Q: What does optB88-vdW give for Ni10HgAu (space group C2/m)?
A: The computed band gap E_g is 0.00 eV.

Q: What does DFT-HSE06 give for orthorhombic AgBiSb2Te4 (space group Cmmm)?
A: The DOS near E_F (about ±0.4 eV) is 0.405 states/eV per atom.

Task: estimate the r2SCAN-L result for tetragonal americium dioxide (AmO2) (space group I4_1/amd) (remark: doubtful).
Answer: DOS near E_F (about ±0.2 eV) 0.694 states/eV per atom and degree of spin polarisation around E_F 100 %

Q: What does DFT-HSE06 give for orthorhombic mercury tetraborate (HgB4O7) (space group Cmcm)?
A: The computed band gap E_g is 4.77 eV.

Task: estimate the DFT (LDA) result for monoclinic CuNi2Se4 (space group C2/m) (remark: doubtful: it includes the strain energy of another functional's geometry).
Answer: E_f -0.24 eV/atom

Task: estimate the DFT-PBEsol result for rhombohedral Ta3FeCo7Sn (space group R3m) (at 12 GPa).
Answer: volume 11.9 Å^3/atom

Task: estimate the DFT (LDA) result for Cd2AuGaSe4 (space group I-42m).
Answer: computed band gap E_g 0.00 eV

Task: estimate the PBEsol+SOC result for tetragonal Mn4FePtNi4 (space group P4mm).
Answer: total magnetic moment per atom 2.03 Bohr magnetons per atom

Q: What does DFT-PBEsol give for Pt2Pb5 (space group R-3m) (on the lattice of Pt2Sn5)?
A: The DOS near E_F (about ±0.2 eV) is 0.420 states/eV per atom, the G_Hill is 26.58 GPa, the E_VRH is 74.56 GPa, the C11 is 159.9 GPa, the C12 is 116.4 GPa and the C13 is 108.0 GPa.

Q: What does HSE06+D3(BJ) give for trigonal Mg2Al2S2Se3 (space group P-3m1)?
A: The conduction-band effective mass is 0.37 m_e.

Task: estimate the rMS-RPBEl result for tetragonal TiNbMo6 (space group P4/mmm).
Answer: DOS near E_F (about ±0.2 eV) 0.599 states/eV per atom

Task: estimate the MACE-MPA-0 (machine-learned potential) result for tetragonal LaPd6Sb (space group P4/mmm).
Answer: volume 17.8 Å^3/atom

Q: What does SCAN0 give for rhombohedral lanthanum gallate (at 1.5 GPa)?
A: The computed band gap E_g is 6.77 eV.
When LaGaO3 (Pnma) at ambient pressure is measured, the band gap is 4.4 eV.

Task: estimate the DFT-PBEsol result for RbSbTe2 (space group R3m).
Answer: E_f -0.50 eV/atom

Q: What does DFT-r2SCAN give for orthorhombic TaMnNi5Rh (space group Pmmm) ([010] axis strained by +1.6%, remaining dimensions unchanged)?
A: The computed band gap E_g is 0.00 eV.

Task: estimate the PET-OMat-S (machine-learned potential) result for Nb3Co2Rh (space group Cm) (at 3 GPa).
Answer: volume 14.7 Å^3/atom